Computed values

At the rSCAN level, BaPO₃ (P2₁/c) ([100] axis strained by +3%, remaining dimensions unchanged) shows a computed band gap of 5.7 eV.
According to PBEsol, cubic perovskite yttrium orthoaluminate has a computed band gap of 2.8 eV.
At the WC level, HfSiO4 (F-43m) shows a computed band gap of 5.7 eV. Measurements on HfSiO4 (amorphous) find a band gap of 6.0 eV.
According to PBEsol, Mg₂CrSeO₈ (Amm2) has a computed band gap of 2.6 eV.
According to HSE06@PBE, Hf2Sn2S7Se (Cm) (+2% biaxial strain in the (001) plane) has a computed band gap of 0.9 eV.
At the PBE+D3(BJ) level, ordered PtS₀.₅Se₁.₅ (P2/m) (-4.5% uniaxial strain parallel to [010]) shows a computed band gap of 0.0 eV.
At the PBE level, ZrNb₃O₈ (C222) (with the lattice vectors of ZrTi₃O₈) shows a computed band gap of 0.0 eV.
At the PBE level, α-PbO2-type stannic oxide (Pbcn) shows a computed band gap of 0.9 eV. When SnO2 (Pbcn) is measured, the band gap is 3.74 eV (film, optical transmission).
At the WC level, AuCu₂Sn (P-6m2) shows a computed band gap of 0.0 eV.
At the HSE06 level, wurtzite GaP (P63mc) shows a computed band gap of 2.1 eV. As measured, GaP (P63mc) has a band gap of 2.19 eV (nanostructure, film, 10 K, photoluminescence excitation).
At the PBEsol level, ferroelectric orthorhombic hafnia shows a computed band gap of 4.3 eV. Measurements on HfO2 (phase not stated) find a band gap of 5.8 eV (approximate).
According to HSE06@PBE, HgZnS2 (P3m1) (-1% biaxial strain in the (10-10) plane) has a computed band gap of 1.5 eV.
At the PBEsol level, Al₃PAsSb (P3m1) (under biaxial strain of -4.5% in the (0001) plane, other dimensions fixed) shows a computed band gap of 0.0 eV.
According to r2SCAN, ZrTi4N5 (I4/m) (-1% biaxial strain in the (001) plane) has a computed band gap of 0.0 eV.
At the PBE level, SrPbMn₄O₆ (Cmmm) shows a computed band gap of 0.0 eV.
At the PBEsol level, ordered Ga₀.₈₇₅Al₀.₁₂₅Sb (Pmm2) (-1.6% (001) biaxial strain) shows a computed band gap of 0.2 eV.
At the vdW-DF2 level, Al3P2As (I-4m2) (on the lattice of Ga3P2As) shows a computed band gap of 1.9 eV.
At the PBEsol level, Al₂NP (R3m) (under biaxial strain of +2.4% in the (0001) plane, other dimensions fixed) shows a computed band gap of 0.0 eV.
According to SCAN, ordered Sn₀.₂₅Ge₀.₂₅Si₀.₅O₂ (Pmmm) has a computed band gap of 3.0 eV.
At the GW (G0W0 from LDA) level, Li₄OS (P-43m) shows a computed band gap of 4.5 eV.
According to PBEsol, a freestanding sheet of SnPt₄Se₁₀ (in-plane εxx = εyy = +3%) has a computed band gap of 1.1 eV.
At the r²SCAN+D3(BJ) level, tetragonal strontium magnesium molybdate shows a computed band gap of 2.6 eV. Experimentally, Sr2MgMoO6 (I4/m) has a band gap of 2.7 eV (powder, diffuse reflectance).
According to PBEsol+D3(BJ), K3OCl (Pm-3m) has a computed band gap of 1.1 eV.
At the PBE0@PBE level, ordered SnS₁.₅Se₀.₅ (P3m1) (+2% (0001) biaxial strain) shows a computed band gap of 2.2 eV.